First-principles data

[AFQMC on the volume (with the RPA's size correction)] Ba3Al2O5F2 (space group I4/mmm): bulk modulus K calculated with AFQMC = 96.8 GPa, V_AFQMC = 13.97 Å³/atom, ΔV/V (AFQMC − DFT) = -0.5 %
[AFQMC on the volume (with the RPA's size correction)] defect chalcopyrite MgGa2Se4: bulk modulus K calculated with AFQMC = 38.8 GPa, V_AFQMC = 25.09 Å³/atom, ΔV/V (AFQMC − DFT) = -2.0 %
[AFQMC on the volume (with the RPA's size correction)] RbNaZn3O4 (space group Cm): bulk modulus K calculated with AFQMC = 97.1 GPa, V_AFQMC = 13.77 Å³/atom, ΔV/V (AFQMC − DFT) = 0.6 %
[AFQMC on the volume (with the RPA's size correction)] KLiCdO2 (space group C2/m): bulk modulus K calculated with AFQMC = 48.2 GPa, V_AFQMC = 14.54 Å³/atom, ΔV/V (AFQMC − DFT) = -0.5 %
[AFQMC on the volume (with the RPA's size correction)] Ba2SrTeO6 (space group R-3): bulk modulus K calculated with AFQMC = 109.6 GPa, V_AFQMC = 15.74 Å³/atom, ΔV/V (AFQMC − DFT) = -1.1 %
[AFQMC on the volume (with the RPA's size correction)] tetragonal perovskite SrSnO3: bulk modulus K calculated with AFQMC = 165.4 GPa, V_AFQMC = 13.10 Å³/atom, ΔV/V (AFQMC − DFT) = -1.1 %; vs measured: SrSnO3 (Pnma): volume = 13.13 Å³/atom (diffraction)
[AFQMC on the volume (with the RPA's size correction)] MgGaAlTe4 (space group I-4): bulk modulus K calculated with AFQMC = 32.8 GPa, V_AFQMC = 31.99 Å³/atom, ΔV/V (AFQMC − DFT) = -2.4 %
[AFQMC on the volume (with the RPA's size correction and r²SCAN's curve)] GaGeO3 (space group P-31m): bulk modulus K calculated with AFQMC = 137.8 GPa, V_AFQMC = 12.42 Å³/atom
[AFQMC on the volume (with the RPA's size correction)] Al2CTe (space group I-42d): bulk modulus K calculated with AFQMC = 96.4 GPa, V_AFQMC = 18.70 Å³/atom, ΔV/V (AFQMC − DFT) = 0.2 %
[AFQMC on the volume (with the RPA's size correction)] hexagonal Y2O3 (space group P-3m1): bulk modulus K calculated with AFQMC = 147.3 GPa, V_AFQMC = 13.51 Å³/atom, ΔV/V (AFQMC − DFT) = -0.1 %; vs measured: Y2O3 (C-type cubic bixbyite, Ia-3): bulk modulus = 147 GPa (powder, high-pressure XRD); Y2O3 (Ia-3): volume = 14.87 Å³/atom (diffraction)
[AFQMC on the volume (with the RPA's size correction and r²SCAN's curve)] MgZnO2 (space group P3m1): bulk modulus K calculated with AFQMC = 134 GPa, V_AFQMC = 11.90 Å³/atom
[AFQMC on the volume (with the RPA's size correction)] Mg2GaSbN4 (space group Pmn2_1): bulk modulus K calculated with AFQMC = 136.8 GPa, V_AFQMC = 12.90 Å³/atom, ΔV/V (AFQMC − DFT) = 0.5 %
[AFQMC on the volume (with the RPA's size correction)] BaAlSi5O2N7 (space group P1): bulk modulus K calculated with AFQMC = 158.8 GPa, V_AFQMC = 12.25 Å³/atom, ΔV/V (AFQMC − DFT) = 0.2 %